First-principles data

compound & symmetry & system & theory & calculated bandgap [eV] & measured \\
\hline
MgZrCo2 & Fm-3m & +3% biaxial strain in the (110) plane & OFR2 & 0.00 & - \\
Ni$_3$Pd$_3$Sn$_2$ & P2$_1$/m & under +1.5% shear between [001] and [010] & SG4 & 0.00 & - \\
Au5In & P4/mmm & - & HSE & 0.00 & - \\
BaSiOSe$_2$ & P2$_1$2$_1$2$_1$ & at the lattice parameters of SrSiOSe$_2$ & r2SCANh & 3.90 & - \\
MgMn2PbO6 & R3 & - & PBEsol+DMFT & 0.23 & - \\
Pt$_2$Ge$_2$TeSe & P2$_1$ & - & GW (G0W0 from HSE06) & 0.89 & - \\
C$_8$H$_{22}$N$_2$O$_{20}$ & P$\bar{1}$ & - & rev-vdW-DF2 & 3.18 & optical gap = 4.01 eV \\
Ba$_2$SnTiO$_6$ & Fm$\bar{3}$m & - & GGA-PBEsol & 2.99 & - \\